{"compound": "sodium actinium oxide (NaAcO2)", "space_group": "I41/amd", "method": "r²SCAN, of the electrons alone, at long wavelengths", "index of refraction (n)": 1.869, "birefringence δ": 0.043}
{"compound": "sodium magnesium fluoride (NaMg2F5)", "space_group": "Cmmm", "method": "r²SCAN", "density ρ [g/cm^3]": 2.96, "cohesive energy Ec [eV/atom]": 4.67}
{"compound": "lithium tungsten oxide (Li2WO4)", "space_group": "I-4", "method": "r²SCAN", "calculated direct band gap [eV]": 5.51}
{"compound": "sodium gold arsenide (Na3Au3As2)", "space_group": "R-3m", "method": "r²SCAN", "formation enthalpy [eV/atom]": -0.46}
{"compound": "Ge2As2Te5", "space_group": "P-3m1", "method": "r²SCAN+D4", "magnetization M [μ_B/atom]": 0.00}
{"compound": "K2TaSbO6", "space_group": "Imma", "method": "r²SCAN", "formation enthalpy [eV/atom]": -2.33}
{"compound": "FrLaO2", "space_group": "R-3m", "method": "HSE", "calculated Eg [eV]": 3.82}
{"compound": "lutetium cobalt silicide (LuCoSi)", "space_group": "Pnma", "method": "r²SCAN", "vF (rms) [10⁵ m/s]": 2.62}
{"compound": "SiNF", "space_group": "Pca21", "method": "r²SCAN+D4", "volume per atom [Å³/atom]": 11.4}
{"compound": "K2Se3", "space_group": "Cmc21", "method": "r²SCAN", "electronic contribution to the dielectric constant from r2SCAN": 5.76}
{"compound": "rhombohedral ZnIn2S4", "experimental value": "optical gap 2.99 eV (from a fit that assumes a direct allowed transition, at 91 K, by optical absorption, on a single crystal)", "method": "an optimally tuned hybrid with spin-orbit coupling", "calculated Eg [eV]": 1.52}
{"compound": "LaSBr", "space_group": "P4/nmm", "method": "GGA-PBE", "formation enthalpy [eV/atom]": -2.10}